According to SevenNet-l3i5 (machine-learned potential), Pb2 Sn1 Sr1 Te4 [P2/m] has a mean atomic volume of 35.7 A^3/atom.
According to EAM (force field), Mo [Im-3m] (+1.5% uniaxial strain along [001]) has a mean atomic volume of 15.7 A^3/atom. As measured, unstrained Mo (Im-3m) has a volume of 15.58 Å³/atom (diffraction).
At the HSEsol level, Bi1 Co1 Se1 [Pmn2₁] shows a mean atomic volume of 19.0 A^3/atom.
According to r2SCAN, Al5 N4 P1 [Imm2] has an a of 3.228 Å, a unit cell dimension b of 16.46 Å, a lattice parameter c of 4.500 Å, a density of 3.081 g/cc, a mean nearest-neighbour distance of 1.938 Å and a mean Al–neighbor distance (2 nearest neighbors) of 1.918 Å.
At the r²SCAN+rVV10 level, MgPt2Al [P4/mmm] shows a mean atomic volume of 14.8 A^3/atom.
According to HSE06, Au1 Ge1 Sb1 [P2₁3] has a theoretical bandgap of 0.00 eV.
At the PET-MAD-S 1.6+D3(BJ) (machine-learned potential) level, ordered Cd₀.₄Hg₀.₆Te [R3m] shows a lowest zone-center optical phonon frequency (negative if imaginary) of 10.62 cm^-1, a κl,avg (300 K) of 0.918 W/m-K, a κ_lat ⊥ c at 300 K of 0.964 W/m-K and an average κL at 300 K (isotopically pure) of 0.921 W/m-K. Measurements on Cd0.4Hg0.6Te (alloy, F-43m) find a thermal conductivity of 0.924 W/(m K) (298 K, laser flash).
According to r2SCAN, Ba1 Zn1 [P4/mmm] (on the lattice of BaMg) has an e-ph resistivity at 300 K (I ∥ ab) of 54.09 uOhm cm, a phonon-induced electrical resistivity in the c direction at 300 K of 54.91 uOhm cm, an EPC constant λ of 0.792 and an electronic mean free path at T = 300 K of 3.327 nm.
At the SCAN level, MgRh2AgB [P4/mmm] shows a mean atomic volume of 14.1 A^3/atom.
At the SCAN level, half-Heusler HfIrAs shows a formation enthalpy of -1.10 eV atom⁻¹.
At the PBEsol level, SrSnO3 [Imma] (+2.25% shear strain between [001] and [100]) shows a low-frequency dielectric constant of 19.1. In the lab, unstrained SrSnO3 (Pnma) shows a static permittivity of 12 (ceramic).
At the PET-OMat-S (machine-learned potential) level, C1 Ta2 Zr1 [Cmmm] (+1% biaxial strain in the (001) plane) shows a mean atomic volume of 16.7 A^3/atom.
According to PBEsol, zirconium digermanide [Fddd] (on the lattice of TaGe2) (remark: without LO-TO splitting) has a highest phonon wavenumber at q = 0 (without LO–TO splitting) of 321 cm^-1.
According to r2SCAN, silver tetracyanoborate [P4̄3m] (+1.5% uniaxial strain along [111]) has an a of 5.747 Å, a density of 1.950 g/cc, a mean nearest-neighbour distance of 1.302 Å, a distance from nitrogen to the closest atom in its first coordination shell of 1.151 Å, a d_max from N to its first coordination shell of 1.151 Å and a mean transverse normal strain of -0.679 %. As measured, unstrained AgBC4N4 (cubic, P-43m) has a = 5.732 Å and a density of 1.964 g/cm³ (X-ray density).
At the MACE-MPA-0 (machine-learned potential) level, As2 Ba1 Cu1 Nb1 [I4̄m2] shows a polycrystalline shear modulus in the Voigt-Reuss-Hill approximation of 34.15 GPa, a VRH Young's modulus of 88.43 GPa, an elastic constant C11 of 113.8 GPa, an elastic constant C12 of 55.42 GPa, an elastic constant C13 of 50.58 GPa and an elastic constant C33 of 106.4 GPa.
At the PBEsol level, stannite-type Cu₂HgSiTe₄ (-0.8% uniaxial strain along [100]) shows a strain energy of 0.223 meV per atom and a tension-positive uniaxial stress of -0.324 GPa.
At the PET-MAD-S 1.6 (machine-learned potential) level, Al2 La2 Te1 [R3̄m] shows a mean atomic volume of 29.2 A^3/atom.
At the r2SCAN level, Al1 Au1 Mn1 Ru1 [F4̄3m] shows a theoretical bandgap of 0.00 eV.
According to PBEsol, tin disulfide [Pbcn] has a formation enthalpy of -0.28 eV atom⁻¹. In experiments on SnS2 (P-3m1), the formation enthalpy is -167 kJ/mol (298 K).
According to PET-OMat-S (machine-learned potential), Mo1 Ni5 [P6̄2m] has a polycrystalline shear modulus in the Voigt-Reuss-Hill approximation of 80.65 GPa, a VRH Young's modulus of 215.1 GPa, an elastic constant C11 of 341.6 GPa, an elastic constant C12 of 178.3 GPa, an elastic constant C13 of 130.8 GPa and an elastic constant C33 of 377.6 GPa.
According to PBEsol, Cu1 P2 Tb1 [I4̄m2] has a mean atomic volume of 17.0 A^3/atom.
At the PBEsol level, C1 Ge7 Sn4 [P3m1] shows a bulk modulus K of 58 GPa.
At the PBEsol level, Ca2 Hf1 O1 S3 [Immm] shows a theoretical direct gap Eg,dir of 1.331 eV.
According to r2SCAN, As4 B2 Ga3 Sb1 [Cm] has a density of 5.463 g/cc, a mean nearest-neighbour distance of 2.252 Å, an a of 12.66 Å, a unit cell dimension b of 3.800 Å, a lattice parameter c of 9.428 Å and a lattice parameter β (conventional cell) of 119.0 °.
At the SOGGA11 level, AlPdNiIn [F-43m] shows a near-Fermi-level density of states (DOS, window half-width ≈ 0.2 eV) of 0.419 states/eV per atom and an average electron speed at the Fermi level of 8.086 10⁵ m/s.
According to r2SCAN, Cu2 Pd1 [C2/m] has a lowest zone-center optical phonon frequency (negative if imaginary) of 106.3 cm^-1.
According to LDA, bcc tantalum has a mean atomic volume of 17.3 A^3/atom. Experimentally, it has a volume of 18.06 Å³/atom (diffraction).
According to r2SCAN, HgZn7S6Te2 [P3m1] (+3% biaxial strain in the (0001) plane, other dimensions held) has a strain energy of 17.77 meV per atom and an average in-plane stress (tensile positive) of 3.941 GPa.
According to MS2, AlGaPSb [Cc] (remark: doubtful: it includes the strain energy of another functional's geometry) has a formation enthalpy of -0.35 eV atom⁻¹.
According to PBEsol, Ag2 Mn1 S3 Se1 Si1 [Cm] has a theoretical bandgap of 0.63 eV.
According to HSE06, Al1 B1 P2 [P4̄m2] has a lowest zone-center optical phonon frequency (negative if imaginary) of 117.0 cm^-1.
At the PBEsol level, Mg4 O7 Zn3 [I4/mmm] (-1.5% biaxial strain in the (001) plane) (remark: without LO-TO splitting) shows a highest phonon wavenumber at q = 0 (without LO–TO splitting) of 623 cm^-1.